Simulation summary

According to LDA, SnTe4V (P3m1) (spins alternating (10-10) planes) has a near-Fermi-level density of states (DOS, window half-width ≈ 0.4 eV) of 0.831 states/eV per atom and a largest atomic spin magnetic moment of 1.613 μ_B.

At the PBE level, Al2BiO6Sc (R3) (+1.6% uniaxial strain along [1-100]) (remark: doubtful) shows a directionally averaged hole effective mass (harmonic mean) of 1.605 m0.

At the PBE level, Hf2N4NbTi (Cmmm) (+1% biaxial strain in the (001) plane) shows a near-Fermi-level density of states (DOS, window half-width ≈ 0.2 eV) of 0.408 states/eV per atom.

At the PBE level, AlAs3Ga2 (I-4m2) shows an atomic volume of 24 Å³/atom.

According to LDA, TaNb2B2 (P4/mbm) (+4.5% biaxial strain in the (001) plane) has a calculated bandgap of 0.0 eV.

At the optB88-vdW level, IrCuAl6 (P-6m2) (at 3 GPa) shows a near-Fermi-level density of states (DOS, window half-width ≈ 0.2 eV) of 0.325 states/eV per atom.

At the PBE level, CoNa5O2S (P4/mmm) (-1.5% biaxial strain in the (001) plane) shows an atomic volume of 19 Å³/atom. Experiment gives unstrained CoNa5O2S (P4/mmm) a volume of 18.92 Å³/atom (diffraction).

At the PBEsol level, C5Mo3Si3 (Cm) shows a calculated bandgap of 0.0 eV.

At the PW91 level, a nanosheet of yttrium(III) iodide (YI3) (remark: without LO-TO splitting) shows a highest optical phonon frequency at Γ of 207 cm⁻¹.

At the SevenNet-0 (machine-learned potential) level, BrCs2F (P4/mbm) shows an atomic volume of 38 Å³/atom.

At the LDA level, Cd6Se5Te (R3) shows a ΔHf of -0.5 eV per atom.

At the HSEsol level, MoSe8W3 (Pmm2) (+2% biaxial strain in the (010) plane) shows a calculated bandgap of 1.2 eV.

At the LDA level, Al2As3Ga (I-4m2) (+3% biaxial strain in the (110) plane) shows a lowest q = 0 optical phonon frequency ν_opt (minus sign if imaginary) of 79.09 cm⁻¹.

According to PBEsol, lithium-intercalated graphite (C6Li) (+3% biaxial strain in the (0001) plane) (remark: without LO-TO splitting) has a highest optical phonon frequency at Γ of 1235 cm⁻¹. In experiments on unstrained C6Li (P6/mmm), the highest zone-centre phonon is 1595 cm⁻¹ (Raman).

According to rev-vdW-DF2, Ba2O6TiZr (Amm2) (+1.5% biaxial strain in the (001) plane) has a calculated smallest direct gap of 3.095 eV.

According to PBE, Se8Ti5Tl (C2/m) (at 1 GPa) has a longest Tl–X distance (X = first-shell neighbor) of 3.555 Å and a relative volume change of -1.854 %.